Formula  Symmetry  Case  Theory  Remark  Result  experiment
TaInSe2  P-6m2  (11-20) surface, 8.5 Å film  GGA-PBEsol  doubtful  electronic density of states near the Fermi level (within about 0.2 eV) 0.511 states/eV per atom  -
Cs2ScAsSe  P-6m2, No. 187  -  PW91  -  calculated VBM–CBM gap 0.0 eV  -
Ge3Si5  P3m1, No. 156  neutral antisite Ge on the Si sublattice (site 3 of 5), supercell size: 32 atoms, chemical potential limit: Si-rich  GGA-PBEsol  -  formation enthalpy -0.1 eV  -
Li2MgHg  P4/mmm, No. 123  -  r2SCAN meta-GGA  doubtful: the cell and its end members may not have kept one structure  LiHg–LiMg mixing energy (Pm-3m endmembers as reference) -37.46 meV/atom  -
YSc2Al2N5  R3m, No. 160  C replacing N (site 2 of 5), x_C = 20%  GGA-PBE  -  a-axis lattice constant 3.145 Å; c lattice constant 39.09 Å; average distance from the dopant site to its 6 nearest neighbors 2.382 Å; per-atom volume change ΔV/V0 2.156 %  -
ZrO2  Pnma  (010) surface, 8.0 Å film  rigid-ion Morse (force field)  -  surface energy σ 1.1 J/m2  ZrO2 (amorphous): mean surface energy 0.5 J/m² (surface in air, drop solution calorimetry)
Ta3N5  -  (001) film, about 10 Å thick, with V for the outermost Ta  GGA-PBEsol  -  calculated smallest valence-to-conduction band gap at the same k-point 0.970 eV  -
Sn3Ge4Si5  P3m1, No. 156  neutral antisite Ge on the Sn sublattice (site 3 of 3), 36-atom supercell, elemental reference states  optB88-vdW  doubtful: it includes the strain energy of another functional's geometry  formation enthalpy -0.5 eV  -
RuB2  Pmmn  Fe substituting for Ru, 1 in 8  GGA-PBEsol  -  energy of substitution 0.1 eV  -
In3GaTe4  P3m1, No. 156  -  PBE0  -  calculated maximum gap around the Fermi energy 1.457 eV; calculated HOMO-LUMO gap 1.457 eV  -
LiAgF2  I-42d, No. 122  (1 1 0) slab, 5.5 Å thin film  GGA-PBE  -  E_vac − E_VBM 6.2 eV  -
GeSi4C5  I-4m2  -  PET-OMat-S (machine-learned potential)  -  volume per atom 11 Å³/atom  -
InTe  P63/mmc  sheet, 3 layers  DFT-LDA  -  EA 4.3 eV  -
titanium monosilicide  -  (100)-oriented film, approximately 13 Å thick  GGA-PBEsol  -  electronic density of states near the Fermi level (within about 0.2 eV) 0.531 states/eV per atom  -
ZrNb2  Fmmm, No. 69  -  PET-OMAD-S (machine-learned potential)  -  volume per atom 19 Å³/atom  -
GaAl2N3  P3m1, No. 156  neutral antisite Ga on the Al sublattice (site 3 of 4), 48-atom supercell, elemental reference states  GGA-PBE  -  formation enthalpy 1.9 eV  -
ScInGa2N4  Pm, No. 6  -  HSE06 hybrid DFT  -  calculated VBM–CBM gap 2.6 eV  -
Sc2Sb2Se4TeS  -  freestanding sheet  DFT-LDA  doubtful: it includes the strain energy of another functional's geometry  mixing enthalpy ΔH_mix with respect to ScSbSe2Te and ScSbSe2S in the same 2D structure -3.148 meV/atom  -
Sc2MnAlC  P4/mmm, No. 123  -  MACE-MPA-0 (machine-learned potential)  -  volume per atom 15 Å³/atom  -
face-centered cubic nickel  -  -  GGA-PBEsol  -  electronic density of states near the Fermi level (within about 0.2 eV) 1.659 states/eV per atom; mean magnitude of the group velocity on the Fermi surface 2.849 10⁵ m/s; spin polarisation in the vicinity of the Fermi level -79.51 %; largest single-site spin moment (m_max) 0.604 μ_B  ordered moment 0.6 μB (fcc, for Ni, 0 K, neutron diffraction)
In5AlN4As2  Cm, No. 8  -  GGA-PBE  -  ρ 5.996 g/cm3; mean nearest-neighbour distance 2.187 Å; a-axis lattice constant 14.07 Å; b 3.655 Å; c lattice constant 9.049 Å; lattice parameter β (conventional cell) 106.2 degrees  -
VSn3O8  Immm, No. 71  -  SevenNet-0 (machine-learned potential)  -  volume per atom 12 Å³/atom  -
Ca2P  R-3m, No. 166  (10-11) slab, 7.1 Å thin film  GGA-PBEsol  -  surface energy σ 0.6 J/m2  -
BiSbSeTe2  R3m, No. 160  freestanding sheet, 1-layer-thick film  HSE06 hybrid DFT  doubtful  E_vac − E_VBM 5.2 eV  -
SnSSe  C2/m, No. 12  -  LAK  -  calculated maximum gap around the Fermi energy 1.313 eV; calculated HOMO-LUMO gap 1.313 eV  SnSSe (alloy, P-3m1): band gap 1.59 eV (nanostructure, diffuse reflectance)
BeGeAsP  Pm, No. 6  -  GGA-PBE  -  electronic density of states near the Fermi level (within about 0.4 eV) 0.065 states/eV per atom  -
TaWMo2S8  Cm, No. 8  -  rev-vdW-DF2  -  calculated VBM–CBM gap 0.0 eV  -
Hf2SnS6  C2/m, No. 12  -  optB88-vdW  -  hole effective mass (harmonic mean over directions) 0.640 m₀; arithmetic mean of the Voigt and Reuss shear moduli 22.83 GPa; modulus of elasticity (Hill average) 57.05 GPa; Poisson's ratio (Hill) 0.249  -
MgZnO2  Cm, No. 8  -  GGA-PBEsol  -  calculated smallest valence-to-conduction band gap at the same k-point 1.867 eV  MgZnO2 (alloy, P63mc): band gap 4.5 eV (film)
Li3Au  Fm-3m, No. 225  (1 1 0) slab, 6.6 Å thin film  GGA-PBEsol  -  work function 3.5 eV  -
MoWO6  P4mm, No. 99  -  GGA-PBE  doubtful: the cell and its end members may not have kept one structure  WO3–MoO3 mixing energy (P4/nmm endmembers as reference) 4.042 meV/atom  -
RhCuAl4  I422, No. 97  neutral antisite Al on the Cu sublattice, 24-atom supercell, elemental reference states  TPSS  doubtful: it includes the strain energy of another functional's geometry  formation enthalpy 0.4 eV  -